Calculated properties

## CoTa2 in #140
TM results
average volume per atom: 15 Å³ per atom
measured: volume = 15.49 Å³/atom (diffraction)

## Cd6TeSe5 in #157
PET-MAD-S 1.6 (machine-learned potential) results
v_t (polycrystal): 1.583 km/s
Debye characteristic temperature from elastic data: 171.1 K

## Ge2As2Te5 in #164, -1.5% [11-20] uniaxial strain
LDA results
lowest q = 0 optical phonon frequency ν_opt (minus sign if imaginary): -49.69 cm^-1

## Na2PbSnCl6 in R3
r2SCAN results
average volume per atom: 29 Å³ per atom

## K2ZrRuO6 in Fm-3m
r2SCAN results
density ρ: 4.763 g/cm^3
mean distance to the closest neighbouring atom: 2.110 Å
unit cell dimension a: 7.995 Å
avg. NN distance at the Zr site (6 neighbors): 2.089 Å

## Ba3SiS4O in #160
HSE06 results
density ρ: 3.844 g/cm^3
mean distance to the closest neighbouring atom: 2.347 Å
unit cell dimension a: 9.239 Å
lattice constant c: 10.24 Å
average distance from the Si site to its first coordination shell: 1.621 Å

## GdCsS2 in #194
MS-B86bl results
average volume per atom: 31 Å³ per atom
measured: volume = 29.35 Å³/atom (293 K, diffraction)

## K2NaLiSSe in Pmm2
r²SCAN+D3(BJ) results
remark: without LO-TO splitting
highest phonon wavenumber at q = 0 (without LO–TO splitting): 311 cm^-1

## Ga5ZnZr2 in #65
HSE06 results
average volume per atom: 17 Å³ per atom

## Sr4PtPd in C2/m
r2SCAN results
bulk modulus: 19 GPa

## AgLaOSe in #129, +2% [001] uniaxial strain
r2SCAN results
energy difference ΔE with respect to the unstrained lattice: 1.565 meV per atom
uniaxial normal stress (compression negative): 1.260 GPa

## Sn4AuCu3Sb4 in #215
SevenNet-0 (machine-learned potential) results
highest Γ-point phonon frequency of the simulation cell: 108.0 cm^-1
mixing enthalpy with respect to F-43m AuSnSb and F-43m CuSnSb: 0.314 meV per atom

## ordered Ta0.5Nb0.5Ni in #123
r2SCAN results
enthalpy of formation: -0.1 eV/atom

## PbSnSr3Li4N6 in #8
MS0 results
remark: doubtful: the cell isn't fully relaxed
enthalpy of formation: -0.4 eV/atom

## SnHfO4 in #13
r2SCAN results
lowest q = 0 optical phonon frequency ν_opt (minus sign if imaginary): 110.0 cm^-1
average lattice thermal conductivity at 300 K: 16.46 W/(m·K)
direction-averaged lattice contribution to the thermal conductivity at 300 K with every element isotopically pure: 16.62 W/(m·K)

## ZnPbO2 in #62, external pressure of 8 GPa
r2SCAN results
unit cell dimension a: 5.815 Å
unit-cell edge length b: 3.410 Å
lattice constant c: 10.90 Å
density ρ: 9.364 g/cm^3
mean distance to the closest neighbouring atom: 2.033 Å

## SrBa2Cl6 in #189
LDA results
remark: doubtful: it includes the strain energy of another functional's geometry
enthalpy of formation: -2.8 eV/atom

## Ga3NPAs in P3m1, at 10 GPa
rev-vdW-DF2 results
density of states within about 0.2 eV of the Fermi energy: 0.085 states/eV per atom

## AlGa2As3 in #25
r2SCAN results
remark: without LO-TO splitting
highest phonon wavenumber at q = 0 (without LO–TO splitting): 372 cm^-1

## Cd3Se2Te in #119
vdW-DF-C09 results
average volume per atom: 30 Å³ per atom

## Cs2Pb2O3 in R-3m
GAM results
harmonic mean of the directional hole effective masses: 0.362 mₑ
polycrystalline shear modulus in the Voigt-Reuss-Hill approximation: 12.46 GPa
modulus of elasticity (Hill average): 30.57 GPa
C11: 52.86 GPa
C12: 14.86 GPa

## YInSc2Te2 in P4mm
HSE06 results
computed band-gap energy: 0.0 eV

## WGe2 in #139, +1% [110] uniaxial strain
HSE06 results
computed band-gap energy: 0.0 eV

## Ir2HfMg in #225, same cell size and shape as MgTiIr2
r2SCAN results
density of states within about 0.2 eV of the Fermi energy: 0.052 states/eV per atom

## NbTiSe4 in #10, +2% (001) biaxial strain, out-of-plane dimension fixed
GFN1-xTB (tight binding) results
remark: doubtful: it relaxed to a cell whose proportions differ from the given one's by over 8%
lowest q = 0 optical phonon frequency ν_opt (minus sign if imaginary): 46.26 cm^-1

## InCl in #194
M08-HX results
computed band-gap energy: 4.2 eV

## Al2SiTe in #122, +1.5% shear deformation between [001] and [100]
PBE0 results
computed band-gap energy: 2.2 eV

## Rb2AsPS4 in P1
LDA results
average volume per atom: 28 Å³ per atom

## AuSn2 in R-3m
r2SCAN results
remark: without LO-TO splitting
highest phonon wavenumber at q = 0 (without LO–TO splitting): 105 cm^-1

## HgZn4STe4 in R3m
r2SCAN results
remark: without LO-TO splitting
highest phonon wavenumber at q = 0 (without LO–TO splitting): 306 cm^-1

## rhombohedral Bi2Te3 in #166, uniaxial ε_[1-100] = -3.6%, ε_⊥ = 0
r²SCAN+D3(BJ) results
energy difference ΔE with respect to the unstrained lattice: 10.60 meV per atom
uniaxial normal stress (compression negative): -2.790 GPa

## half-Heusler NiTiSi
LDA results
remark: without LO-TO splitting
highest phonon wavenumber at q = 0 (without LO–TO splitting): 352 cm^-1